[r2SCAN meta-GGA] SnTa2O6 (C2/c): bulk modulus K = 125 GPa
[r²SCAN+rVV10] Ge4Te3Se (P63mc): bulk modulus K = 29 GPa
[r2SCAN meta-GGA] Co4Mn19S14 (P-4m2): bulk modulus K = 67 GPa
[r2SCAN meta-GGA] wurtzite CdTe (P63mc): bulk modulus K = 40 GPa [experimental value: CdTe (F-43m): bulk modulus 42.4 GPa]
[r²SCAN+U] Ag3Cu5O4 (C2/m): bulk modulus K = 85 GPa
[r²SCAN+rVV10] InAl4As5 (I-4m2): bulk modulus K = 74 GPa
[r2SCAN meta-GGA] Y4PtGa12 (Im-3m): bulk modulus K = 88 GPa
[r²SCAN+U] La3VO6 (Cmc21): bulk modulus K = 120 GPa